Task: estimate the LDA result for C1 N1 Nb1 V1 in P3m1 (+3% (0001) biaxial strain).
Answer: DOS near E_F (about ±0.2 eV) 0.595 states/eV per atom, ⟨v_F⟩ 3.525 10⁵ m/s, strain energy E_s 34.97 meV per atom and average of the two in-plane principal stresses (tension taken as positive) 18.64 GPa

Q: What does PBEsol give for Cd1 S6 Zn5 in R3m?
A: The m_e* is 0.16 mₑ.

Q: What does PBEsol give for rutile (titanium dioxide) (remark: without LO-TO splitting)?
A: The maximum zone-center phonon frequency (no LO-TO splitting) is 794 cm-1.
In experiments on it, the highest zone-centre phonon is 826 cm⁻¹ (rutile, Raman).

Task: estimate the LDA result for simple cubic germanium.
Answer: bulk elastic modulus 81 GPa
Experimentally, Ge (diamond, Fd-3m) has a bulk modulus of 77.2 GPa (298 K).

Task: estimate the LDA result for tritungsten carbide in Pnma (-2.4% (010) biaxial strain).
Answer: DOS near E_F (about ±0.4 eV) 0.463 states/eV per atom, strain energy E_s 28.93 meV per atom and average of the two in-plane principal stresses (tension taken as positive) -14.60 GPa

Q: What does PBEsol give for C1 N1 Ru1 Ta1 in R3m?
A: The V/N is 10.6 A^3/atom.

Task: estimate the PBEsol result for tetragonal copper(I) tetraiodomercurate(II) (+2.4% biaxial strain in (100), no Poisson relaxation).
Answer: computed minimum direct band gap 0.592 eV
Experiment gives Cu2HgI4 (I-42m) a band gap of 1.96 eV (film, optical measurement).

Q: What does PBE give for Ge6 Si5 Sn1 in P3m1?
A: The formation enthalpy is 0.06 eV atom⁻¹.